Calculated properties

amorphous In-Ga-Zn-O (In:Ga:Zn = 1:1:4), O atom (bonded to 2 In and 2 Zn at 1.95 to 2.31 Å), no defects, quench #1
functional: HSE06 on r2SCAN geometries
remark: such values missed their lab check; a learned potential made the glass
quadrupole coupling C_Q of ¹⁷O: 2.82 MHz

GaN (wurtzite), Sb content 25% of cation sites, zero pressure, one Ga36Sb12N48 SQS
functional: r2SCAN+rVV10
volume per cation site: 25.15 Å³
c/a ratio: 1.600
mean internal parameter u: 0.3782

regular Si-Si bond with added H and OH near the interface of nitrided SiO2 on Si(001), Si side of interface 1, d = 1.2 Å
functional: HSE06 hybrid DFT
remark: one site in one model; this method missed its lab check
isotropic Si-29 hyperfine coupling of the atom with the most spin (charge state +1): -0.8 MHz

(0001) face of beta-Si3N4 carrying 6.0 NH2 sites and 6.0 NH sites per nm², band of the symmetric N-C stretch of CH3 bonded to N (mixed with the rock of CH3 bonded to N; 2 modes per cell) at the reacting site after the step N-H* + SiMe2(NMe2)2 → N-SiMe(NMe2)2* + CH4, supercell cross-section 1.5 nm²
functional: r2SCAN+rVV10
remark: not checked against measurements; the product may have lower forms
infrared intensity (per cell, field normal to the surface): 41 km/mol

cyclo[CH2CH2CH2CH2CH2CH2] adsorbed on Al-terminated γ-TiAl(110)
functional: detailed balance with unit sticking on r2SCAN+rVV10//rev-vdW-DF2
remark: the same calculation in rev-vdW-DF2 missed its lab check on binding energies; the slab's lower magnetic state isn't used
log10 of the desorption rate constant in s⁻¹ (200 °C): 11.6
log10 of the desorption rate constant in s⁻¹ (300 °C): 12.1
log10 of the desorption rate constant in s⁻¹ (400 °C): 12.4

initially bare amorphous InGaZnO4 surface after substitution of 2 Br for each of 6.0 O atoms per nm², reaction O(surface) + Br2(g) → 2 Br(surface) + 1/2 O2(g), 1.16 nm^2 surface supercell
functional: r2SCAN+rVV10
remark: not checked against measurements; a rebuilt layer, which a real surface needn't reach; one patch of a glass that a learned potential made
mean reaction energy (from zero up to this coverage): -0.86 eV

amorphous WO3 (a proxy for native W oxide) versus amorphous SiO2 at OH surface densities of 4.1 and 4.1 nm⁻² respectively, initial uptake of trichloro(cyclopentadienyl)hafnium with no inhibitor, precursor pressure of 10 Pa
functional: transition-state theory on r2SCAN+rVV10 (no better than guessing on published processes)
remark: this method missed its lab check on sticking probabilities; first steps on ideal surfaces, not a film's selectivity; one patch of a glass that a learned potential made; the slab has a lower form; this approach missed its lab check on selectivity; uptake on SiO2 may be too low
log10 of the uptake rate on oxidised W over that on SiO2 (150 °C): 1.1
log10 of the uptake rate on oxidised W over that on SiO2 (250 °C): 1.3
log10 of the uptake rate on oxidised W over that on SiO2 (350 °C): 1.1

Al(acac)(CH3)2(ads) on Ru(10-11), acac: acetylacetonate
functional: optB88-vdW//rev-vdW-DF2
remark: the same calculation in rev-vdW-DF2 missed its lab check
adsorption energy (negative if bound): -2.90 eV
formation energy (against Al(s), CH4(g), H2O(g) and H2(g)): 1.41 eV

aqueous Si-N acid hydrolysis of Si(NHSiH3)(NH2)2-NHSiH3 (SiN cluster model) with H3O⁺, explicit solvation by 3 further H2O, 1 mol dm⁻³ etchant, by an associative mechanism
functional: ωB97M-V/SMD//B3LYP-D4
remark: this method missed its lab check
electronic energy of the third intermediate relative to the separated reactants (adduct): -83.3 kJ/mol
electronic energy of the fourth transition state relative to the separated reactants (H transfer): -80.6 kJ/mol
electronic energy of the fourth intermediate relative to the separated reactants (adduct): -125.1 kJ/mol
electronic energy of the fifth transition state relative to the separated reactants (Si-N breaks): -107.7 kJ/mol
electronic energy of the product complex relative to the separated reactants: -185.5 kJ/mol

aqueous half-reaction [VO2Cl2]⁻ + H2O + e⁻ ⇌ [VOCl2(OH)2]²⁻
functional: ωB97M-V/SMD//B3LYP-D4 with no outer waters and a literature proton hydration energy
remark: this method missed its lab check; the method's mean absolute error on like measurements is 0.49 V
standard reduction potential vs SHE: 0.36 V

amorphous In-Zn oxide (In:Zn = 1:2), Zn atom (bonded to 4 O; 2.72 Å from the defect) at interstitial H (charge +1; as a hydroxyl; nearest metals Zn at 2.4 Å, Zn at 2.6 Å, Zn at 2.6 Å, Zn at 2.6 Å and Zn at 2.7 Å)
functional: r2SCAN meta-GGA
remark: not checked against measurements; a learned potential made the glass; the structure isn't a minimum in HSE06; without the cell's charged background, about 0.2 eV higher per unit of positive charge; with the core hole its sign may differ
initial-state Zn 1s binding-energy shift (relative to its element's mean in the defect-free film): 0.23 eV
initial-state Zn 1s binding-energy shift (relative to the same atom without the defect): 0.04 eV

bare Pt(111) versus methylated amorphous SiO2 (a model of SiOCH), with 2.8 Si-CH3 and 1.4 OH per nm², initial uptake of tricarbonyl(trimethylenemethane)ruthenium after the inhibitor bis(dimethylamino)dimethylsilane (100 Pa; a full layer wherever it stays), precursor at 10 Pa
functional: transition-state theory on rev-vdW-DF2//r2SCAN+rVV10 (no better than guessing on published processes)
remark: this method missed its lab check on sticking probabilities; first steps on ideal surfaces, not a film's selectivity; one patch of a glass that a learned potential made; the slab may have a lower form; this approach missed its lab check on selectivity; uptake on Pt(111) may be too high; uptake on SiOCH may be too high
log10 of the uptake rate on Pt(111) over that on SiOCH (250 °C): 19.1
log10 of the uptake rate on Pt(111) over that on SiOCH (350 °C): 16.7

gaseous PCl2(NHMe), name: dichloro(methylamino)phosphine
functional: ωB97M-V//ωB97X-D3(BJ)
Cl 3p share of the orbital emptied by vertical ionization: 41 %
P 3p share of the orbital emptied by vertical ionization: 34 %
P 3s share of the orbital emptied by vertical ionization: 17 %
root-mean-square radius of the orbital emptied by vertical ionization: 1.9 Å

LaRu3B2 (P6/mmm, No. 191)
functional: r2SCAN meta-GGA
lattice constant a: 5.581 Å
lattice constant c: 3.018 Å
experiment: a = 5.605, c = 3.006 Å (diffraction)

gaseous MoF4Cl2, name: dichlorotetrafluoromolybdenum
functional: binary-encounter-Bethe (BEB) theory on Hartree-Fock orbitals with an ωB97M-V threshold
remark: not checked against measurements; Hartree-Fock's electronic state may differ from DFT's
peak total electron-impact ionization cross section: 12.4 Å²
electron energy at the peak of the ionization cross section: 98 eV

amorphous In-Ga-Zn oxide (In:Ga:Zn = 3:1:1), O atom (bonded to 2 In, 1 Ga and 1 Zn at 1.90 to 2.35 Å), defect-free, quenched sample 2
functional: HSE06 on r2SCAN geometries
remark: such values missed their lab check; a learned potential made the glass
quadrupole coupling C_Q of ¹⁷O: 2.68 MHz